Within LDA, MgScPtRh in No. 216 is found to have a theoretical band gap of 0.00 eV.
Sr2SnPbSi in No. 6 (on the lattice of Sr2SnSiGe) was studied in PBEsol (remark: without LO-TO splitting), where its highest-frequency Γ mode without LO–TO splitting equals 329 cm-1.
Fr2Na3ICl4 in Cm was studied in PBEsol, where its mass per unit volume equals 3.977 g/cc, its average nearest-neighbor distance equals 2.914 angstrom, its cell parameter a equals 15.67 angstrom, its lattice parameter b equals 4.592 angstrom, its c equals 11.10 angstrom and its cell angle beta (conventional cell) equals 125.0 °.
Be2Hg2STe3 in Pmm2 was studied in HSE06 (remark: without LO-TO splitting), where its highest-frequency Γ mode without LO–TO splitting equals 495 cm-1.
HfVSe2Te2 in P-3m1 was studied in LDA, where its E_f equals -0.67 eV/atom.
Within PET-OMat-S (machine-learned potential), Lu3SnC in No. 221 is found to have an E_f of -0.69 eV/atom.
Within r2SCAN+D3(BJ), Zr3S2Se4 in No. 156 is found to have an E_f of -1.68 eV/atom.
Sr2Cu3Ge in No. 166 (on the lattice of Sr2Pd3Ge) was studied in MACE-MPA-0 (machine-learned potential) (remark: without LO-TO splitting), where its highest-frequency Γ mode without LO–TO splitting equals 141 cm-1.
Within WC, Cs2AuH in No. 166 (remark: doubtful) is found to have a CBM effective mass of 0.32 m₀.
Ir3Li in No. 123 was studied in SevenNet-l3i5 (machine-learned potential), where its bulk modulus B equals 256 GPa.
Sn6S3TeSe2 in No. 8 was studied in HSE06, where its average volume per atom equals 28.0 Å³/atom.
Within PET-OMAD-S (machine-learned potential), Nb3Rh in Pm-3n is found to have an average volume per atom of 16.7 Å³/atom. Experiment gives it a volume of 16.73 Å³/atom (diffraction).
Within PET-OMat-S (machine-learned potential), AgCuAl in No. 9 is found to have an E_f of -0.10 eV/atom.
Within r2SCAN+D3(BJ), C4F12P2 in No. 2 (at 1 GPa) is found to have a minimum optical phonon frequency ω_min at the Γ point (imaginary modes negative) of 25.07 cm-1.
Within optB86b-vdW, FrInS2 in C2/c is found to have an average volume per atom of 34.3 Å³/atom.
Within PBEsol, B3N2P in No. 119 (+4.5% uniaxial strain along [100]) (remark: without LO-TO splitting) is found to have a highest-frequency Γ mode without LO–TO splitting of 1006 cm-1.
Al2SiS in No. 122 (+2% uniaxial strain along [100]) was studied in r2SCAN, where its strain energy equals 1.764 meV per atom and its σ_uniaxial (tensile > 0) equals 1.359 GPa.
MoAsP in No. 12 was studied in r2SCAN, where its density of states within about 0.2 eV of the Fermi energy equals 0.356 states/eV per atom, its shear modulus (VRH average) equals 99.92 GPa, its modulus of elasticity (Hill average) equals 248.3 GPa, its isotropic Poisson ratio (VRH) equals 0.243, its polycrystalline longitudinal elastic wave velocity v_l equals 6.479 km s⁻¹ and its transverse wave speed c_T in a polycrystalline solid equals 3.776 km s⁻¹.
Within vdW-DF-C09, indium metal in No. 166 is found to have an average volume per atom of 26.3 Å³/atom. As measured, In (I4/mmm) has a volume of 25.49 Å³/atom (diffraction).
ZnIn2SnN4 in No. 25 was studied in PET-OMat-S (machine-learned potential), where its Debye temperature from elastic constants equals 400.1 K.
Within PBEsol, calcium difluoride in No. 136 is found to have a minimum optical phonon frequency ω_min at the Γ point (imaginary modes negative) of 50.01 cm-1.
Pt4Mg3In5 in No. 215 was studied in LDA, where its density of states within about 0.4 eV of the Fermi energy equals 0.436 states/eV per atom.
Within LDA, CuGeP2 in No. 122 (+2% biaxial strain in the (001) plane) is found to have a minimum optical phonon frequency ω_min at the Γ point (imaginary modes negative) of 101.9 cm-1.
CuAl2Se3I in No. 8 was studied in v2-sregTM, where its directionally averaged hole effective mass (harmonic mean) equals 1.117 m₀.
Au2ZnGeS4 in No. 121 was studied in MACE-MPA-0 (machine-learned potential), where its average volume per atom equals 21.8 Å³/atom.
HgRh2O4 in No. 227 was studied in r2SCAN, where its E_f equals -0.78 eV/atom.
Within AM05, Li2AlBSe4 in No. 82 is found to have a theoretical minimum vertical band gap of 2.838 eV.
HgCd2ZnTe4 in No. 82 was studied in PBEsol, where its minimum optical phonon frequency ω_min at the Γ point (imaginary modes negative) equals 30.81 cm-1, its Tr(κ_L)/3 at room temperature equals 2.141 W/m-K, its phonon thermal conductivity perpendicular to the c-axis at room temperature equals 2.263 W/m-K, its κ_L along the c axis at room temperature equals 1.898 W/m-K and its average lattice thermal conductivity of the isotopically pure crystal at room temperature equals 2.151 W/m-K.
PtNiCu2 in No. 139 was studied in r2SCAN+rVV10, where its E_f equals -0.06 eV/atom.
Y2TeSe in R3m (+1.5% uniaxial strain along [11-20]) was studied in r2SCAN+SOC, where its density of states within about 0.2 eV of the Fermi energy equals 0.174 states/eV per atom.
ZnCdAs2O7 in No. 9 was studied in PBEsol, where its directionally averaged hole effective mass (harmonic mean) equals 1.544 m₀, its shear modulus (VRH average) equals 29.33 GPa, its modulus of elasticity (Hill average) equals 79.75 GPa, its highest Γ-point phonon frequency of the simulation cell equals 912.0 cm-1, its isotropic Poisson ratio (VRH) equals 0.359 and its polycrystalline longitudinal elastic wave velocity v_l equals 5.077 km s⁻¹.
Hf3C2P in No. 164 was studied in LDA, where its E_f equals -1.14 eV/atom.